Simulation summary

compound  space group  functional  energy of formation [eV/atom]  observed
tetragonal LuPO4 (lutetium phosphate)  P4/nbm, tetragonal  DFT (r2SCAN)  -3.16  LuPO4 (I41/amd): formation enthalpy -1956 kJ/mol (powder, 298.15 K, oxide-melt solution calorimetry)
TaMoO5  P4/nmm  DFT (r2SCAN)  -2.52  -